{"compound": "rhombohedral GeI2", "space_group": "R-3m, rhombohedral", "method": "r²SCAN+rVV10", "average volume per atom [Å³/atom]": 36, "experimental value": "GeI2 (P-6m2): volume = 32.94 Å³/atom (diffraction)"}
{"compound": "orthorhombic LaNi2AsN", "space_group": "Cmcm, orthorhombic", "method": "hybrid DFT (HSE06)", "D(E) averaged from about 0.4 eV below to about 0.4 eV above EF [states/eV per atom]": 0.403}